[PBEsol] AgF2H (P6_3/mmc, no. 194), +0.8% biaxial strain parallel to (0001): volume per atom = 13.9 Å^3/atom
[PET-OMat-S (machine-learned potential)] Ir4MgSc (F-43m, no. 216), +1% uniaxial strain parallel to [111]: volume per atom = 16.9 Å^3/atom
[r2SCAN] Sc2Ti3N4 (P-3m1): volume per atom = 11.3 Å^3/atom
[r2SCAN] Al2C2CrTa3 (P3m1, no. 156): volume per atom = 13.5 Å^3/atom
[PBEsol] Fe2NNiZn (P4/mmm, no. 123): volume per atom = 10.4 Å^3/atom
[LDA] HfS3 (P2_1/m, no. 11), -3% uniaxial strain parallel to [100]: volume per atom = 18.4 Å^3/atom
[r2SCAN] AsLaSeSr (C2, no. 5): volume per atom = 30.5 Å^3/atom
[r2SCAN+D3(BJ)] RuSe4 (C2/m, no. 12): volume per atom = 21.1 Å^3/atom
[MACE-MPA-0 (machine-learned potential)] As2In3P (Immm, no. 71): volume per atom = 22.6 Å^3/atom
[CHGNet 0.3.0 (machine-learned potential)] Al3B4O12Y (R32, no. 155), at 16 GPa: volume per atom = 8.5 Å^3/atom; vs measured: Al3B4O12Y (R32) at ambient pressure: volume 9.02 Å³/atom (diffraction)
[PBEsol] Al8As5PSb2 (R3m, no. 160), -0.5% biaxial strain parallel to (11-20): volume per atom = 23.9 Å^3/atom
[MEAM (force field)] Co5Ni4 (I4/mmm, no. 139): volume per atom = 11.0 Å^3/atom
[PBEsol] La3O6Sc2Y (C2/m, no. 12), -0.5% uniaxial strain parallel to [001]: volume per atom = 19.4 Å^3/atom
[SevenNet-0 (machine-learned potential)] NbNiRu2 (P4/mmm, no. 123), -2.4% biaxial strain parallel to (100): volume per atom = 14.0 Å^3/atom
[SevenNet-l3i5 (machine-learned potential)] CrNiPdPt (P2/m, no. 10), -1.6% biaxial strain parallel to (010): volume per atom = 13.4 Å^3/atom
[r2SCAN] Ag2BaMnTe4 (I222, no. 23): volume per atom = 32.0 Å^3/atom